Calculated properties

With MACE-MPA-0+D3(BJ) (machine-learned potential), we obtain for M'-type yttrium orthotantalate an E_f of -3.48 eV per atom. When it is measured, the formation enthalpy is -2067 kJ/mol, or -3.571 eV/atom (M' monoclinic, powder, 298 K, oxide melt solution calorimetry with literature oxide enthalpies). Calculations on orthorhombic SSeSi (Ima2) with PBE+D3(BJ) yield an E_f of -0.56 eV per atom.